Calculated properties

* EuMn₂As₂ (P-3m1, trigonal): r²SCAN (remark: not the ground state; doubtful) lowest q = 0 optical phonon frequency ν_opt (minus sign if imaginary) 94.10 cm⁻¹
* Ca3Sn2PbS6 (C2/m): r²SCAN lowest q = 0 optical phonon frequency ν_opt (minus sign if imaginary) -68.25 cm⁻¹
* lithium oxide (Li₂O) (Fm-3m, cubic), +1% uniaxial strain along [001]: rigid-ion Morse (force field) volume 8.3 Å³/atom [experiment: unstrained Li2O (Fm-3m): volume 8.18 Å³/atom (diffraction)]
* MgPt₂In (P4/mmm, tetragonal): GGA-PBEsol (remark: without LO-TO splitting) ω_max(Γ) 321 cm⁻¹